DFT results

## ScNiB2 in Cmcm
r2SCAN meta-GGA results
cell volume per atom: 10.1 Å3/atom

## orthorhombic RbCu₂VS₄ in Ama2
r2SCAN meta-GGA results
cell volume per atom: 22.9 Å3/atom
expt.: volume 22.71 Å³/atom (293 K, diffraction)

## orthorhombic CsHf₄Ge₄Te₄ in Cmmm
r2SCAN+rVV10 results
cell volume per atom: 27.3 Å3/atom

## cubic CsRbNaTlF₆ in F-43m
r2SCAN meta-GGA results
cell volume per atom: 17.6 Å3/atom

## triclinic KLi₃TiO₄ in P-1
r2SCAN+rVV10 results
cell volume per atom: 11.6 Å3/atom

## orthorhombic Ca₃AsN in Cmcm
r2SCAN meta-GGA results
cell volume per atom: 21.8 Å3/atom
expt.: Ca3AsN (Pnma): volume 21.54 Å³/atom (diffraction)

## triclinic Ag₈CuMg₁₅Ga₇SnS₃₂ in P1
HSEsol results
cell volume per atom: 21.7 Å3/atom

## orthorhombic tantalum disulfide in Pmma
r2SCAN+rVV10 results
cell volume per atom: 20.4 Å3/atom
expt.: TaS2 (Fmm2): volume 35.06 Å³/atom (diffraction)

## rhombohedral Zr₁₆N₁₇ in R-3m
r2SCAN meta-GGA results
cell volume per atom: 12.5 Å3/atom

## tetragonal iron palladium in P4/nmm
r2SCAN meta-GGA results
cell volume per atom: 13.7 Å3/atom

## tetragonal LaCuAl₃ in I4mm
r2SCAN meta-GGA results
cell volume per atom: 19.6 Å3/atom

## monoclinic Na₂TbAu₂Te₄ in C2/m
r2SCAN meta-GGA results
cell volume per atom: 29.7 Å3/atom

## LuMg2 in P4/nmm
r2SCAN meta-GGA results
cell volume per atom: 24.7 Å3/atom

## SrCu2GeSe4 in P3121
r2SCAN meta-GGA results
cell volume per atom: 24.1 Å3/atom

## cubic ThFe₄P₁₂ in Im-3
GGA-PBEsol results
cell volume per atom: 13.6 Å3/atom
expt.: volume 13.96 Å³/atom (diffraction)

## monoclinic MgBe₄Al₂Ge₂N₈ in P2/c
r2SCAN meta-GGA results
cell volume per atom: 9.4 Å3/atom